First-principles data

crystal & space group & case & theory & remark & calculated band gap [eV] & lab value \\
\hline
lithium iodide & P-3m1, #164 & under uniaxial strain of +1% in the [1-100] direction & DD-r2SCANH & - & 6.7 & unstrained LiI (Fm-3m): optical gap = 5.94 eV (lowest exciton peak) \\
Ag2CdSnSSe3 & Cm & - & r2SCAN50 & - & 3.4 & - \\
CsNa2TlCl4 & P2/m & - & DFT-HSE06 & - & 4.6 & - \\
Sn$_3$S$_4$Se$_2$ & P3m1, #156 & - & evGW0@PBEsol & - & 1.6 & - \\
YCu$_4$Zn$_2$ & I4/mmm, #139 & - & HSE03 & - & 0.0 & - \\
BaMg$_2$O$_3$ & Immm, #71 & - & mBJ & - & 4.6 & - \\
Tl$_2$BaSn$_2$Te$_4$ & C2/m, #12 & under uniaxial strain of +1.5% in the [010] direction & DFT-PBEsol & - & 0.3 & - \\
MgAuIn & F-43m, #216 & in the MgPtIn lattice & DFT-r2SCAN & - & 0.0 & - \\
LiNa3I4 & I-42m & - & DFT-HSE06 & - & 4.9 & - \\
H$_2$Ba$_2$SOI$_2$ & Cm, #8 & in the H$_2$Pb$_2$SOI$_2$ lattice & DSH & - & 4.6 & - \\
LaCoH$_6$ & R-3m, #166 & (0001) plane strained biaxially by -1.5%, remaining dimensions unchanged & PBE0 & - & 3.8 & - \\
BaSiN$_2$ & I-42d, #122 & - & QSGW & - & 4.0 & BaSiN2 (Cmce): band gap = 4.1 eV (powder, diffuse reflectance) \\
Cu$_2$ZnI$_4$ & P-42m, #111 & - & DFT-PBEsol & - & 1.4 & Cu2ZnI4 (I-42m): band gap = 3.1 eV (film, optical absorption) \\
BaMnSO & P2$_1$/m, #11 & +2% equibiaxial strain in (010) & N12-SX & - & 2.8 & - \\
ordered Mo$_{0.75}$W$_{0.25}$O$_3$ & P4, #75 & - & HLE17 & - & 0.3 & - \\
ScAgCuCd & F-43m, #216 & - & BEEF-vdW & - & 0.0 & - \\
CsLi$_2$SbBr$_6$ & R-3, #148 & - & DFT-HSE06 & - & 3.7 & - \\
NaAg$_3$Cl$_3$Br & P4/mmm, #123 & - & DFT-r2SCAN & - & 1.4 & - \\
In$_2$SnCl$_2$Br$_2$ & C2/m, #12 & - & r2SCAN+rVV10 & - & 1.7 & - \\
Cu$_2$Lu$_2$STe$_3$ & C2, #5 & in the Cu$_2$In$_2$STe$_3$ lattice & DFT-HSE06 & - & 1.9 & - \\
MgCdZn$_2$S$_4$ & Amm2, #38 & - & vdW-DF2 & - & 1.5 & - \\
MnNi2Ga & Fm-3m & - & DFT-PBEsol & - & 0.0 & MnNi2Ga (phase not stated): band gap = 0 eV (metallic, no gap) \\
In$_3$B$_2$As$_5$ & I-4m2, #119 & - & DFT-HSE06 & doubtful & 0.4 & - \\
anatase titania & - & -1.6% equibiaxial strain in (001) & GFN1-xTB (tight binding) & - & 1.8 & unstrained TiO2 (anatase, I41/amd): band gap = 3.2 eV \\